First-principles data

PET-OMat-S (machine-learned potential) predicts that CaLaPt2Ni6B2 (P6/mmm) (-2% (0001) biaxial strain) has a volume of 13.4 Å³/atom.
GGA-PBEsol predicts that UFe4Si4 (I4/m) (+3.6% biaxial strain in the (001) plane) (remark: not the ground state) has a volume of 13.6 Å³/atom.
AM05 predicts that ZrTa2Fe3 (P4/mmm) (+2.4% biaxial strain in (001), no Poisson relaxation) has a net magnetic moment of 0.32 μB/atom.
WC gives NbMo7 (P4/mmm) (at 20 GPa) a density of states within about 0.2 eV of the Fermi level of 0.525 states/eV per atom.
mBEEF gives Bi2Mo2O7 (Fd-3m) a largest spin moment on one atom of 1.815 μB.
r²SCAN predicts that Zr2PtPd3Si4 (P-4m2) has a formation energy of -0.78 eV/atom.
PET-MAD-S 1.6 (machine-learned potential) predicts that divanadium pentoxide (Pbam) has a volume of 13.9 Å³/atom. In the lab, V2O5 (Pmmn) shows a volume of 12.80 Å³/atom (292 K, diffraction).
MS-B86bl gives Ti3Sn (Pm-3m) (-2.4% (110) biaxial strain) a volume of 17.4 Å³/atom.
GGA-PBEsol gives Nb7Co6 (R-3m) (uniaxial [1-100] strain of +2%) a volume of 13.9 Å³/atom.
SOGGA predicts that Rb3CrTe4 (I-43m) (-1.5% (001) biaxial strain) has a net magnetic moment of 0.12 μB/atom.
PET-OMat-S (machine-learned potential) gives Ti15Ru (Pm-3m) (remark: without LO-TO splitting) a highest zone-center phonon frequency of 241 cm-1.
PET-MAD-S 1.6 (machine-learned potential) gives LiS2 (Pa-3) a volume of 18.7 Å³/atom.
rVV10 predicts that C9H3Br2NO2S (C2/c) has a calculated band gap of 2.58 eV.
LDA predicts that Zn4SSe2Te (Pmm2) has a volume of 21.8 Å³/atom.
GGA-PBEsol gives lead oxymolybdate (I4mm) a calculated band gap of 2.19 eV. In the lab, Pb2MoO5 (C2/m) shows a band gap of 4.25 eV (single crystal, optical absorption edge).
CHGNet 0.3.0 (machine-learned potential) gives MgCr2TaO6 (R3) (remark: without LO-TO splitting) a highest zone-center phonon frequency of 617 cm-1.
HSE gives Pd2TeSeS2 (P1) (P1 ordered phase, 67% dissimilar pairs) a calculated band gap of 1.05 eV.
r2SCAN+rVV10 gives GaSb3S3Te3 (Pm) (-1.5% uniaxial strain along [010]) a calculated band gap of 0.00 eV.
r²SCAN gives a sheet of B2NAs a lattice constant a of 5.005 Å, a lattice constant b of 5.109 Å, a mean distance to the nearest neighbour of 1.594 Å and a height between the outermost atoms of 2.251 Å.
GGA-PBEsol gives UMo4Al8 (I4/mmm) a volume of 16.6 Å³/atom.
CAM-B3LYP gives Ga6Al2Se5S3 (P3m1) (at 4 GPa) a calculated smallest direct gap of 5.028 eV.
HISS predicts that USiS (P4/nmm) (+1.6% (001) biaxial strain) has a calculated band gap of 0.00 eV.
MACE-MPA-0 (machine-learned potential) gives Ni2CoAl3 (P3m1) a lowest optical phonon at the zone centre (negative if imaginary) of 66.00 cm⁻¹.
PBEsol+D3(BJ) gives Ag2ZnSnSTe3 (Cm) a volume of 27.5 Å³/atom.